First-principles data

Y4CoNi3Sn2 [Cm]
functional: PET-MAD-S 1.6 (machine-learned potential)
volume: 20 Å³/atom

ZrNi2Si2 [I4/mmm], -2% biaxial strain in the (100) plane
functional: MACE-MPA-0 (machine-learned potential)
volume: 13 Å³/atom
measured: unstrained ZrNi2Si2 (I4/mmm): volume = 13.61 Å³/atom (diffraction)

tetragonal calcium titanium oxide [I4/mcm], -1.5% biaxial strain in the (001) plane
functional: r2SCAN
computed band gap: 2.8 eV
measured: unstrained CaTiO3 (orthorhombic perovskite, Pnma): band gap = 3.5 eV

W2Mo3Ni [Cm]
functional: PBEsol
volume: 15 Å³/atom